First-principles data

Si2GeSn (R3m, rhombohedral), magnesium incorporated on the tin sublattice, 1 of 7 replaced
functional: DFT-LDA
remark: doubtful: it includes the strain energy of another functional's geometry
substitution energy E_sub: 0.53 eV

Au(111), thickness t = 7.1 Å
functional: DFT (PBEsol)
mean distance to the closest neighbouring atom: 2.901 Å
slab thickness between the outermost nuclei: 4.736 Å
shortest interatomic distance: 2.901 Å

ZrN(10-10) (P63/mmc, hexagonal), thickness t = 11.0 Å
functional: WC
work function Φ: 3.40 eV
lab value: ZrN (Fm-3m): work function 3.9 eV

Ba2NbTiO6 (P4/mmm, tetragonal), nitrogen incorporated on the oxygen sublattice (next to 2 Ti), 1 of 24 replaced
functional: MACE-MPA-0 (machine-learned potential)
substitution energy E_sub: 3.15 eV

LaPd2As2 (I4/mmm)
functional: DFT (r2SCAN)
calculated band-gap energy: 0.00 eV
lab value: band gap 0 eV (ThCr2Si2 type, collapsed tetragonal, a metal, no gap)

HfVMo2 (P2/m, monoclinic)
functional: DFT-LDA
average DOS within approximately ±0.4 eV of the Fermi level: 1.024 states/eV per atom

Ca2CuO2Cl2(100) (I4/mmm, tetragonal), thickness t = 7.7 Å
functional: DFT (r2SCAN)
average DOS within approximately ±0.2 eV of the Fermi level: 0.258 states/eV per atom

GaAlP2 (R3m, rhombohedral), germanium incorporated on the phosphorus sublattice (next to 1 Al and 3 Ga), in-plane biaxial strain of +4.5%, (0001) orientation (pseudocubic {111}), 1-in-14 substitution
functional: PBE+D3(BJ)
M_tot per cell: 0.926 μB
maximum local spin moment: 0.084 μB

huanzalaite (MgWO4), (001)-oriented surface, thickness t = 10.0 Å
functional: DFT (PBEsol)
remark: doubtful: it includes the strain energy of another functional's geometry
surface energy per unit area: 1.28 J m-2

Sn2GeSeTe2 (P3m1), (11-20) surface, 4.3 Å film
functional: DFT (r2SCAN)
mean distance to the closest neighbouring atom: 2.763 Å
slab thickness between the outermost nuclei: 2.035 Å
shortest interatomic distance: 2.573 Å

Rb2SnBr2Cl4 (I4/mmm, tetragonal)
functional: PBE+D3(BJ)
remark: doubtful: it includes the strain energy of another functional's geometry
mixing energy relative to Rb2SnBr6 and Rb2SnCl6 in the Fm-3m structure: 3.738 meV atom⁻¹

MgPb4SnS6(110) (P2/m, monoclinic), thickness t = 3.6 Å
functional: hybrid DFT (HSE06)
calculated lowest direct bandgap: 1.487 eV

Tl2TiF6(11-20) (P-3m1, trigonal), thickness t = 8.8 Å
functional: DFT (PBEsol)
mean distance to the closest neighbouring atom: 2.060 Å
slab thickness between the outermost nuclei: 8.498 Å
shortest interatomic distance: 1.809 Å

VMoSTe3 (P3m1, trigonal), iodine incorporated on the tellurium sublattice (site 2 of 3), 1 of 12 replaced
functional: rVV10
unit-cell parameter a: 3.513 Å
unit cell dimension c: 13.62 Å
⟨d⟩ from the doped site to its 3 NNs: 2.740 Å
relative change in mean atomic volume: -0.025 %

ZrAs2 (Pnma), Ge substituting for As (7-fold site), 6.25% Ge
functional: DFT (PBE)
average DOS within approximately ±0.4 eV of the Fermi level: 0.226 states/eV per atom

MnCoGe2 (P6/mmm)
functional: MACE-MPA-0 (machine-learned potential)
C44: 71.74 GPa
Poisson's ratio (Voigt–Reuss–Hill average): 0.256
longitudinal wave velocity of the polycrystalline aggregate: 5.616 km/s
S-wave velocity of the polycrystalline material: 3.215 km/s
Debye temperature from elastic constants: 437.3 K

GaAlNP(11-20) (P3m1, trigonal), thickness t = 10.6 Å
functional: DFT (PBE)
ionization potential (IP): 5.05 eV

HfTiGe2Si2 (F222, orthorhombic)
functional: r2SCAN+rVV10
E_form: -0.45 eV per atom

zincblende GaN (F-43m, cubic), silicon incorporated on the nitrogen sublattice, 1 of 16 replaced
functional: RPBE
remark: doubtful: it includes the strain energy of another functional's geometry
substitution energy E_sub: 4.60 eV

AlSb
functional: DFT (r2SCAN)
V/N: 29.6 Å³/atom
lab value: volume 28.86 Å³/atom (diffraction)

Al3GaN2P2 (P3m1, trigonal)
functional: r2SCAN+D3(BJ)-ATM
V/N: 15.1 Å³/atom

alpha-cristobalite SiO2 (P41212), (001) surface, 5.2 Å film
functional: hybrid DFT (HSE06)
calculated lowest direct bandgap: 5.087 eV
lab value: bulk SiO2 (P42/mnm): optical gap 8.75 eV (single crystal, 290 K, optical absorption threshold)

Ga2AlAs3 (P3m1, trigonal), neutral native arsenic interstitial, 24-atom host supercell
functional: DFT (PBEsol)
largest displacement of a host atom: 0.990 Å

RuCoSi2 (P21), (100) surface, 9.2 Å film
functional: DFT (PBE)
work function Φ: 4.40 eV

TiNbC2 (R-3m, rhombohedral)
functional: DFT (PBE)
remark: doubtful: it includes the strain energy of another functional's geometry
E_form: -0.78 eV per atom

W2MoS5Se (Cm), sheet, 1 layer
functional: PET-OMat-S+D3(BJ) (machine-learned potential)
cleavage energy Ecl: 0.51 J m-2

CeTe (Fm-3m, cubic)
functional: DFT (PBE)
remark: doubtful: it includes the strain energy of another functional's geometry
E_form: -1.37 eV per atom
lab value: formation enthalpy -72 kcal/mol, or -1.56 eV/atom (298 K)

Nb6AsP5 (C2, monoclinic), neutral vacancy on the phosphorus sublattice (site 2 of 3), 36-atom cell, chemical potentials of the pure elements
functional: MACE-MPA-0 (machine-learned potential)
defect formation enthalpy ΔHf: 3.42 eV

HfTeSe (P3m1, trigonal)
functional: MACE-MPA-0 (machine-learned potential)
remark: doubtful: it includes the strain energy of another functional's geometry
mixing energy relative to HfSe2 and HfTe2 in the P-3m1 structure: 4.424 meV atom⁻¹

MgZnSe2 (P3m1), neutral H interstitial, 36-atom cell, from the pure elements
functional: DFT (PBEsol)
defect formation enthalpy ΔHf: 1.87 eV

Sc3In2N5 (C2/m, monoclinic)
functional: DFT (PBEsol)
calculated largest spacing between adjacent energy levels near the Fermi level: 1.355 eV
calculated electronic gap between occupied and empty levels: 1.355 eV

Ta2NbGe6(001) (C222, orthorhombic), thickness t = 20.4 Å
functional: DFT-LDA
work function Φ: 4.66 eV